Computed values

tetragonal LaOBr [P4/nmm] by PBEsol → cell parameter a 4.111 Å, lattice parameter c 7.357 Å, mass density 6.273 g/cc, average nearest-neighbor distance 2.672 Å [expt.: a = 4.145, c = 7.359 Å (diffraction), density = 6.11 g/cm³ (PbFCl type, X-ray density from lattice constants, X-ray diffraction)]
orthorhombic Ca2CuO3 [Immm], -2% isotropic strain within the (100) plane by r2SCAN → cell parameter a 3.281 Å, cell length b 3.709 Å, lattice parameter c 11.86 Å, mass density 4.412 g/cc, average nearest-neighbor distance 2.006 Å, smallest first-neighbour distance of calcium 2.248 Å [expt.: Ca2CuO3 (Immm): a = 3.259, b = 3.779, c = 12.239 Å (diffraction, on the paper's own axes); unstrained Ca2CuO3 (Immm): density = 4.28 g/cm³ (single crystal, directly measured density)]
trigonal InGa2Al3Sb6 [P3m1], P = 1 GPa by HSE06 → cell parameter a 4.371 Å, lattice parameter c 21.46 Å, mass density 4.984 g/cc, average nearest-neighbor distance 2.661 Å, smallest first-neighbour distance of aluminum 2.645 Å, longest Al bond length in the first coordination shell 2.669 Å
MgHgSe2 [I-42d], +2% uniaxial strain along [001] by HSE06 → cell parameter a 5.995 Å, lattice parameter c 12.44 Å, mass density 5.690 g/cc, average nearest-neighbor distance 2.606 Å, smallest first-neighbour distance of selenium 2.582 Å, longest Se bond length in the first coordination shell 2.677 Å
antiperovskite Li3SeH by HSE06 → cell parameter a 3.918 Å, mass density 2.783 g/cc, average nearest-neighbor distance 2.121 Å [expt.: a = 3.974 Å (cubic antiperovskite, 300 K, powder XRD)]
Pb4SnSe2Te3 [R3m], -4.5% biaxial strain in the (0001) plane by r2SCAN → cell parameter a 4.292 Å, lattice parameter c 57.68 Å, mass density 8.055 g/cc, average nearest-neighbor distance 3.110 Å, smallest first-neighbour distance of tin 3.125 Å, longest Sn bond length in the first coordination shell 3.132 Å
orthorhombic Ba3Ti2O7 [Fmm2], P = 5 GPa by PBEsol → cell parameter a 5.567 Å, cell length b 20.88 Å, lattice parameter c 5.567 Å, mass density 6.363 g/cc, average nearest-neighbor distance 2.140 Å, smallest first-neighbour distance of barium 2.660 Å
Y2S2Te [Immm] by HSE06 → cell parameter a 4.190 Å, cell length b 5.341 Å, lattice parameter c 13.49 Å, mass density 4.066 g/cc, average nearest-neighbor distance 2.790 Å, mean interatomic distance between tellurium and its 4 nearest neighbouring atoms 3.068 Å